Simulation summary

| Formula | Space group | Case | Method | Remark | Result | experiment |
|---|---|---|---|---|---|---|
| RbAgSiBr6 | No. 149 | - | SevenNet-0+D3(BJ) (machine-learned potential) | - | cell volume per atom 33.1 A^3/atom | - |
| SrSbVO5 | No. 2 | - | DFT-r2SCAN | - | cell volume per atom 15.7 A^3/atom | - |
| manganese gallium vanadium selenide Mn3GaVSe8 | No. 160 | (0001) biaxial strain, ε_∥ = +1%, ε_⊥ = 0 | PBEsol+DMFT | - | maximum long-time d-shell magnetic moment in the paramagnetic phase 2.533 μB; max. d-shell μ_inst 2.934 μB | - |
| molybdenum sulfide Mo3S4 | No. 148 | -2.25% uniaxial strain parallel to [1-100] | BEEF-vdW | - | cell volume per atom 19.4 A^3/atom | unstrained Mo3S4 (R-3): volume 18.99 Å³/atom (diffraction) |
| ordered PdSi2.5Ge0.5P2 | No. 1 | -1.5% uniaxial strain parallel to [010] | PBEsol0 | - | computed smallest valence-to-conduction band gap at the same k-point 1.878 eV | - |
| niobium vanadium nitride Nb2VN3 | No. 155 | - | optB88-vdW | - | density of states N(E) averaged over approximately E_F ± 0.2 eV 0.149 states/eV per atom | - |
| Sr4PbSeI2 | No. 10 | fixed Ba4PbSeI2 cell | DFT-HSE06 | - | computed smallest valence-to-conduction band gap at the same k-point 0.263 eV | - |
| Pb4CaTe5 | R-3m | - | SevenNet-l3i5 (machine-learned potential) | - | Voigt–Reuss–Hill shear modulus 20.08 GPa; E_Hill 50.80 GPa; C11 61.99 GPa; C12 18.91 GPa; C13 27.69 GPa; C33 51.82 GPa | - |
| In6AlPSb6 | Imm2 | - | DFT-PBEsol | - | cell volume per atom 32.2 A^3/atom | - |
| intermetallic MgZrCoRh | No. 111 | - | DFT-r2SCAN | - | formation energy -0.41 eV per atom | - |
| NbCo3NiAg | R3m | - | DFT-r2SCAN | - | net magnetization 0.70 μ_B/atom | - |
| NpAsS | No. 129 | (001) in-plane biaxial strain of +1% | DFT-HSE06 | doubtful: the k-mesh, or the interpolation on it, may be too coarse | net magnetization 1.25 μ_B/atom | - |
| Y2N | P63mc | - | DFT-r2SCAN | - | density of states N(E) averaged over approximately E_F ± 0.2 eV 0.819 states/eV per atom | - |
| intermetallic MgPt2Al | No. 123 | - | DFT-PBEsol | - | cell volume per atom 14.9 A^3/atom | - |
| 2H-TaSe2 | P63/mmc | -2.4% uniaxial strain along [1-100] | r2SCAN+D3(BJ) | - | density of states N(E) averaged over approximately E_F ± 0.2 eV 0.762 states/eV per atom; E_strain 5.863 meV atom⁻¹; uniaxial tensile stress (negative in compression) -3.557 GPa | - |
| intermetallic Rh2CoAl4 | No. 123 | - | DFT-HSE06 | - | formation energy -0.88 eV per atom | - |
| Mg2Cd3Se4Te | Imm2 | - | DFT-HSE06 | - | a-axis length 4.366 Å; lattice parameter b 4.367 Å; lattice parameter c 30.61 Å; D_calc 4.719 g/cm³; avg. NN distance r_NN 2.645 Å | - |
| intermetallic IrPt4Al5 | No. 123 | - | HSEsol | - | computed bandgap 0.00 eV | - |
| cesium aluminum sulfide CsAlS2 | No. 166 | - | LAK | - | cell volume per atom 23.6 A^3/atom | - |
| Co5Al4 | I4/mmm | - | DFT-PBEsol | - | reflectivity R(λ = 589 nm) 59.52 %; refractive index at a wavelength of 589 nm 2.352; k (589 nm) 3.464; refractive index at a wavelength of 193 nm 1.199; k (193 nm) 2.402 | - |
| TaRu | P4/mmm | -1% biaxial strain in the (100) plane | TM | - | reflectivity R(λ = 589 nm) 50.30 %; refractive index at a wavelength of 589 nm 4.100; k (589 nm) 2.643; refractive index at a wavelength of 193 nm 1.345; k (193 nm) 3.251 | - |
| tetragonal indium monotelluride | - | +2.4% uniaxial strain parallel to [001] | BEEF-vdW | - | optical transition energy (median) 2.752 eV; E_strain 2.602 meV atom⁻¹; uniaxial tensile stress (negative in compression) 0.991 GPa | - |
| Hf4MgN2Se | P-6m2 | - | DFT-PBEsol | - | cell volume per atom 15.9 A^3/atom | - |
| manganese carbonate | No. 13 | collinear up-up-down state | DFT-r2SCAN | - | net magnetization 0.33 μ_B/atom | - |
| Zr3SiP | No. 63 | - | DFT-HSE06 | - | cell volume per atom 19.6 A^3/atom | - |
| scandium cobalt titanium silicide ScCoTiSi2 | No. 12 | - | PET-OMat-S (machine-learned potential) | - | Voigt–Reuss–Hill shear modulus 86.05 GPa; E_Hill 213.7 GPa; Poisson's ratio (Voigt–Reuss–Hill average) 0.242; polycrystalline P-wave velocity 7.404 km/s; aggregate shear-wave velocity V_S 4.320 km/s; Debye temperature Θ_D from the average sound velocity 578.7 K | - |
| intermetallic YAg2Ga2 | No. 139 | at p = 5 GPa | DFT-PBEsol | - | cell volume per atom 18.2 A^3/atom | - |
| Zr3PdNiCuAl3 | P-6 | - | MACE-MPA-0 (machine-learned potential) | - | cell volume per atom 16.9 A^3/atom | - |
| intermetallic Au2NiSn | No. 160 | +3.6% [1-100]/[0001] shear strain | PET-MAD-S 1.6 (machine-learned potential) | - | E_strain 1.000 meV atom⁻¹; shear stress 0.471 GPa | - |
| Y2Ag5Si2 | P4/mmm | - | DFT-r2SCAN | - | formation energy -0.23 eV per atom | - |
| intermetallic Fe2PtAl3 | No. 123 | +2% uniaxial strain parallel to [100] | DFT (LDA) | - | density of states N(E) averaged over approximately E_F ± 0.2 eV 0.740 states/eV per atom; spin polarisation of the electronic states near the Fermi level -35.74 %; largest local spin magnetic moment μ_spin 0.266 μB | - |
| intermetallic W5Co | No. 65 | - | SevenNet-l3i5 (machine-learned potential) | - | cell volume per atom 15.5 A^3/atom | - |